compound	symmetry	case	method	result	lab value
Ta5VC6 (tantalum vanadium carbide)	C2/m, no. 12	-	r2SCAN+rVV10	heat of formation -0.69 eV/atom	-
Bi12NiIn3O28 (bismuth nickel indium oxide)	P1, no. 1	-	DFT-HSE06	computed Eg^dir 1.78 eV	-
PrAgSb2	P4/nmm	-	r2SCAN+rVV10	heat of formation -0.80 eV/atom	-
Mg3(BO3)2	Pnnm	-	r2SCAN+rVV10	heat of formation -2.93 eV/atom	-
Y6Pd2C	P21/c	-	DFT-HSE06	computed bandgap energy 0.00 eV	-
Ni2HfSb (nickel hafnium antimonide)	P63/mmc, no. 194	-	DFT-PBEsol	volume 15.3 Å3/atom	-
Zr5N4 (zirconium nitride)	C2/m, no. 12	-	DFT-r2SCAN	computed bandgap energy 0.00 eV	-
Bi2Sn2Te5 (bismuth tin telluride)	P-3m1, no. 164	-	DFT-HSE06	computed Eg^dir 0.62 eV; computed Eg (with SOC) 0.10 eV	-
Cd8Te7S	F-43m, no. 216	-	the study of doping limits (r2SCAN, against HSE06's band edges)	n-type doping limit below the conduction band minimum -0.64 eV; p-type pinning energy relative to the VBM -0.22 eV; lesser of the p-type doping limit above EV and the n-type doping limit below EC -0.64 eV	-
Sr2MgH6 (strontium magnesium hydride)	P-3m1, no. 164	-	DFT-r2SCAN	heat of formation -0.54 eV/atom	-
Cd2Si2As3P(1 1 -1) surface	C2, no. 5	-	band alignment in G0W0 (on r2SCAN's bands)	G0W0 ionization potential 5.86 eV; EA (G0W0, most stable surface) 3.97 eV	-
trivanadium silicide(1 3 0) surface	P42/n, no. 86	-	DFT-r2SCAN	electron work function 4.18 eV	V3Si (A15 (beta-tungsten structure), Pm-3n): work function = 4.4 eV ((001) face, previous measurement quoted)
β-silver metavanadate	Cm, no. 8	-	DFT-r2SCAN	computed Eg^dir 1.74 eV	-
Mg3ZnTe4 (magnesium zinc telluride)	I-42m, no. 121	-	G0W0@r2SCAN (with r2SCAN's spin-orbit coupling added)	computed lowest direct G₀W₀ quasiparticle gap including SOC 3.39 eV; computed difference between the direct and fundamental band gaps (G0W0+SOC) 0.00 eV	-
Pd4SnSb	Pnma	neutral Sb vacancy	DFT-r2SCAN	net moment change per monovacancy (ΔM_vac) 0.00 μB	-
PtBe8Ge7As16	I-4, no. 82	-	DFT-r2SCAN	mass density 5.19 g/cc; decomposition energy (negative if stable) 66 meV per atom; crystal binding energy relative to isolated atoms 3.61 eV/atom; D(EF) 0.08 per eV per atom	-